Computed values

With HSE06 hybrid DFT, we obtain for a (001) film of AuIn (about 13 Å thick, with Sn for the outermost In) a computed band gap E_g of 0.00 eV. With RS-DDH, we obtain for a neutral Li vacancy (site 3 of 5) in Li8TeSe3O16 (P2) (28-atom cell) (remark: doubtful: the cell, or its vacuum, may be too small for this result) a computed largest energy gap near the Fermi level of 3.973 eV, a computed occupied-unoccupied gap of 3.973 eV and a largest on-site spin moment of 0.449 μB. With MACE-MPA-0 (machine-learned potential), we obtain for tungsten on the zirconium site (WZr) in hexagonal ordered Hf0.5Zr0.5N (P-6m2, hexagonal) (on 1 of 9 sublattice sites) a substitution energy of 3.13 eV. Calculations on 1T-titanium diselenide with DFT (PBEsol) yield a density of states N(E) averaged over approximately E_F ± 0.4 eV of 0.399 states/eV per atom. With r2SCAN meta-GGA, we obtain for orthorhombic Y5Bi4Sb (Immm, orthorhombic) a formation energy from the elements of -1.20 eV/atom. Calculations on a neutral titanium-on-hafnium antisite (TiHf) in trigonal HfTiN (P3m1, trigonal) (supercell size: 27 atoms) with r2SCAN meta-GGA yield a density of states N(E) averaged over approximately E_F ± 0.4 eV of 0.704 states/eV per atom. With r2SCAN meta-GGA, we obtain for the rutile magnesium fluoride (101) surface (P42/mnm, tetragonal) (12.8 Å thin film) a conduction band minimum below the vacuum level of 1.71 eV. With HSE12s, we obtain for Pt substituting for Ag (next to 11 Ag and 1 Al) in Ag6Al (C2/m) (1 in 24) a density of states N(E) averaged over approximately E_F ± 0.4 eV of 0.244 states/eV per atom. Calculations on Al4N3P (Pm) with r2SCAN meta-GGA yield a m_e* of 0.27 m_e. Calculations on monoclinic tungsten monoboride (P21/m, monoclinic) with r2SCAN meta-GGA yield a volume of 10.4 A^3/atom. As measured, WB (I41/amd) has a volume of 10.27 Å³/atom (diffraction). Calculations on monoclinic In2S5 (C2/m, monoclinic) with HSE06+D3 yield a volume of 24.9 A^3/atom. Calculations on indium on the copper site (InCu) in chalcopyrite copper aluminium diselenide (on 1 of 10 sublattice sites) with PET-MAD-S 1.6 (machine-learned potential) yield a substitution energy of 1.33 eV. With BEEF-vdW, we obtain for selenium on the antimony site (SeSb) in hexagonal Sr3BSbO3 (P63/mmc, hexagonal) (on 1 of 6 sublattice sites) a total spin moment m_s of the cell of 1 μB and a largest on-site spin moment of 0.028 μB. With PBE0-1/3, we obtain for monoclinic Mg2Cd4S4TeSe (Cm, monoclinic) an E_mix (ref. MgCd2S2Te and MgCd2S2Se, both Imm2) of 2.815 meV per atom. Calculations on rhombohedral SrPd2Al (R-3m, rhombohedral) with r2SCAN meta-GGA yield a volume of 22.1 A^3/atom. With PET-OMat-S+D3(BJ) (machine-learned potential), we obtain for monoclinic Sc2I3 (C2/m, monoclinic) a modulus of rigidity (Hill average) of 12.39 GPa, a Hill Young's modulus E_H of 30.41 GPa and a VRH Poisson's ratio of 0.227.